Q: What does r²SCAN give for orthorhombic Cs₃LiPb₄ (space group Pmn2₁)?
A: The volume is 49.6 Å³/atom.

Q: What does r2SCAN+rVV10 give for hexagonal Cu₃PS₄ (space group P6₃mc)?
A: The volume is 16.9 Å³/atom.
Experimentally, Cu3PS4 (Pmn21) has a volume of 17.52 Å³/atom (diffraction).

Task: estimate the r²SCAN result for orthorhombic Ca₃Cu₃Ge₄ (space group Cmcm).
Answer: volume 20.0 Å³/atom

Task: estimate the r²SCAN result for hexagonal CeCoP (space group P6₃/mmc) (treated as non-magnetic).
Answer: volume 17.1 Å³/atom